Simulation summary

ordered HgSe$_{0.75}$Te$_{0.25}$ in Amm2 by r²SCAN+D3(BJ)-ATM → computed VBM–CBM gap 0.00 eV
AlBP$_2$ in P$\bar{4}$m2, at 4 GPa by TPSSh → computed lowest direct band-gap energy E$_{dir}$ 1.346 eV
RePt$_3$ in I4/mmm by DFT-r2SCAN → formation enthalpy -0.04 eV atom⁻¹
MgHg$_2$Te$_3$ in Cmc2$_1$ by TM → computed lowest direct band-gap energy E$_{dir}$ 0.640 eV
plumbous oxide (PbO) in Pnma, biaxially strained by -1% in the (100) plane by rVV10 (remark: without LO-TO splitting) → ω$_{max}$(Γ) 470 cm⁻¹
Hf2ZnIn in P4/mmm by DFT (LDA) → density of electronic states g(E) within roughly 0.2 eV on either side of the Fermi level 0.820 states/eV per atom, average v$_F$ 3.297 10⁵ m/s
CuAg in Fd-3m by PBEsol+SOC (remark: doubtful: it includes the strain energy of another functional's geometry) → formation enthalpy 0.13 eV atom⁻¹
VO$_4$ in C2/c by TM → computed lowest direct band-gap energy E$_{dir}$ 1.492 eV
BaSrFeTaO$_6$ in F$\bar{4}$3m by PBE0 (remark: not the ground state) → atomic volume 12.9 Å3/atom
Mo2S2SeTe in Cm, +2% biaxial strain in the (100) plane by rVV10 → wavenumber of the lowest-lying optical phonon at the Brillouin zone centre (negative if imaginary) 98.51 cm⁻¹
Ca3Ag2Al in P4/mmm by DFT-PBEsol → out-of-plane (c-axis) ρλ product 15.30 10⁻¹⁶ Ω m²
Zr$_2$WMo$_3$N$_6$ in P312 by optB86b-vdW → atomic volume 10.7 Å3/atom
AgCu$_2$Ga in P$\bar{6}$m2, in the AgCu$_2$Al lattice by DFT (LDA) → density of electronic states g(E) within roughly 0.2 eV on either side of the Fermi level 0.215 states/eV per atom, average v$_F$ 9.836 10⁵ m/s
In$_2$GaAs$_2$Sb in P$\bar{3}$m1, under +1.12% shear between [0001] and [1$\bar{1}$00] by HISS+SOC → density of electronic states g(E) within roughly 0.2 eV on either side of the Fermi level 0.409 states/eV per atom
AlNbO4 in F-43m by DFT-PBEsol → atomic volume 23.6 Å3/atom
AgAlSiTe$_2$Se$_2$ in C2 by PET-OMAD-S (machine-learned potential) → formation enthalpy -0.33 eV atom⁻¹
RbZn$_2$BO$_3$Br$_2$ in R32 by DFT-r2SCAN → unit-cell edge length a 4.985 Å, lattice parameter c 29.47 Å, ρ$_{calc}$ 3.415 g/cm³, mean nearest-neighbor separation 1.956 Å [experiment: a = 4.982, c = 29.2 Å (single crystal, 293 K, single-crystal X-ray diffraction)]
MgZnO2 in P-6m2, +0.8% uniaxial strain along [1-100] by DFT (LDA) → E$_{strained}$ − E$_{unstrained}$ 0.198 meV per atom, uniaxial stress (tension positive) 0.708 GPa
InGa3P2Sb2 in P-4m2, -3% biaxial strain in the (001) plane by PET-MAD-S 1.6 (machine-learned potential) → atomic volume 25.0 Å3/atom
TiTaNb2W4 in C2/m by DFT-HSE06 (remark: doubtful: it includes the strain energy of another functional's geometry) → formation enthalpy -0.01 eV atom⁻¹
RbLiZnS$_2$ in C2/c by r²SCAN+D4+SOC → formation enthalpy -1.33 eV atom⁻¹
PoSe2 in C2/m by r²SCAN+rVV10 → atomic volume 29.5 Å3/atom
CoSr$_2$I$_6$ in C2/m by SCAN+rVV10 → total magnetic moment per atom 0.33 μB/atom
cubic spinel Zn2GeO4 in Fd-3m by r²SCAN+D3(BJ)-ATM → maximum phonon frequency at Γ (simulation cell) 758.7 cm⁻¹
Cs$_2$ThAu$_2$Te$_4$ in C2/m by PET-MAD-S 1.6 (machine-learned potential) → compression modulus 18 GPa
Ga3PAsN in Imm2 by optB88-vdW → formation enthalpy -0.23 eV atom⁻¹
MgRhZn in Amm2 by DFT-PBEsol → formation enthalpy -0.39 eV atom⁻¹
ScCuSi in P$\bar{6}$2m, in the ScRuSi lattice by DFT-r2SCAN → mean nearest-neighbor separation 2.569 Å, mean Cu-site bond distance (CN = 4) 2.523 Å
FrBa$_2$F$_5$ in I4/mmm by DFT-PBEsol → formation enthalpy -3.43 eV atom⁻¹
Ga$_2$Al$_2$Te$_5$S in Cm by MACE-MPA-0+D3(BJ) (machine-learned potential) → VRH shear modulus G 15.43 GPa, polycrystalline Young's modulus (Hill) 39.89 GPa, polycrystalline Poisson's ratio ν (Hill average) 0.292
RuCoNiAl$_3$ in P4mm by rMS-RPBEl → formation enthalpy -0.68 eV atom⁻¹
Cu$_2$HgGeS$_2$Te$_2$ in Fmm2 by r²SCAN-L → formation enthalpy -0.20 eV atom⁻¹